Computed values

Experimentally, CaC6 (R-3m) has an electron–phonon coupling constant of 0.71 (by McMillan's formula, McMillan formula) and a superconducting temperature of 11.5 K (highest reported value). At the r2SCAN meta-GGA level, rhombohedral CaC₆ shows an electron-phonon interaction constant λel-ph of 0.85, a proportion of the total e-ph coupling strength λ carried by the three lowest-lying branches of 47 %, a superconducting transition temperature of 13 K, a superconducting Tc from anisotropic theory of 15 K, a Tc^McMillan of 16 K and a superconducting transition temperature from the Allen–Dynes formula of 17 K.
According to r2SCAN with spin–orbit coupling, electrons in the conduction band of wurtzstannite Cu₂ZnGeS₄ (remark: The undoped crystal's own electrons and holes change the coefficient by 10 μV/K or more up to 10¹⁸ per cm³ at 900 K, and the second set's often at heavier doping and lower temperature too. Those values hang on the gap, and on giving electrons and holes the same relaxation time. r2SCAN usually makes a gap too narrow. HSE06 gives these bands a gap of 1.77 eV) has a S (600 K, doping 1e+18 cm⁻³) of -401 μV/K, a S (600 K, doping 1e+19 cm⁻³) of -219 μV/K, a S (600 K, doping 1e+20 cm⁻³) of -124 μV/K and a S (600 K, doping 1e+21 cm⁻³) of -81 μV/K.
At the r2SCAN meta-GGA level, YCuS2 (P212121) shows a static dielectric constant ε0 of 17.
According to PBEsol with spin–orbit coupling, trigonal YHf₂N₃ (P3̄m1) has a temperature coefficient of resistance (TCR) at 300 K of 0.44 % per K, an electrical resistivity at 77 K of 1.3 μΩ cm, a 300 K resistivity of a 8 nm line along the most conductive of the three axes of 25 μΩ cm, a current-weighted MFP at 300 K of 8.2 nm, a Drude relaxation time at 300 K of 8.1 fs and an electronic thermal conductivity κe at 300 K estimated using the Wiedemann-Franz law of 57 W m⁻¹ K⁻¹.
According to r2SCAN with spin–orbit coupling, holes in the valence band of tetragonal ThSiS (I4/mmm) (remark: The undoped crystal's own electrons and holes change the coefficient by 10 μV/K or more up to 10²¹ per cm³ at 300 K, up to 10²¹ at 600 K and up to 10²¹ at 900 K, and the second set's often at heavier doping and lower temperature too. Those values hang on the overlap, and on giving electrons and holes the same relaxation time. r2SCAN can close a real gap. HSE06 gives these bands no gap) has a S (300 K, doping 1e+18 cm⁻³) of 51 μV/K, a S (300 K, doping 1e+19 cm⁻³) of 50 μV/K, a S (300 K, doping 1e+20 cm⁻³) of 49 μV/K and a S (300 K, doping 1e+21 cm⁻³) of 25 μV/K.
At the HSE06 with spin–orbit coupling level, electrons in the conduction band of alpha-GeS shows a S (600 K, doping 1e+18 cm⁻³) of -661 μV/K, a S (600 K, doping 1e+19 cm⁻³) of -463 μV/K, a S (600 K, doping 1e+20 cm⁻³) of -268 μV/K and a S (600 K, doping 1e+21 cm⁻³) of -93 μV/K.
At the r2SCAN+U level, ZnNiAlO4 (C2/c) (at 600 K) shows a median free path of the heat carriers of 43 nm, a median phonon group velocity (heat-carrying modes) of 4.1 km/s and a median τph (heat carriers) of 9.1 ps.
At the r2SCAN+U level, orthorhombic BaMnF₄ (Cmc2₁) shows a specific heat at constant volume at 298 K of 0.504 J/g·K.
According to r2SCAN with spin–orbit coupling, electrons in the conduction band of tetragonal ordered Mg₀.₂Cd₀.₈S (I4̄) has a S (600 K, doping 1e+18 cm⁻³) of -378 μV/K, a S (600 K, doping 1e+19 cm⁻³) of -190 μV/K and a S (600 K, doping 1e+20 cm⁻³) of -61 μV/K.
According to r2SCAN meta-GGA, tetragonal SrHCl (P4/nmm) (evaluated at temperature T = 300 K) has a lattice thermal conductivity along the a axis of 4.9 W m⁻¹ K⁻¹, a b-direction phonon thermal conductivity kph of 4.9 W m⁻¹ K⁻¹ and a lattice thermal conductivity along the c axis of 3.2 W m⁻¹ K⁻¹.
At the r2SCAN meta-GGA level, monoclinic ordered FeSe₁.₅S₀.₅ (Pm) (remark: without LO-TO splitting) shows a highest Γ-point phonon frequency of 368 cm-1.
At the r2SCAN and r2SCAN+rVV10 level, rhombohedral ordered BaSe₀.₇₅S₀.₂₅ (R3̄m) shows a static dielectric constant ε0 of 12.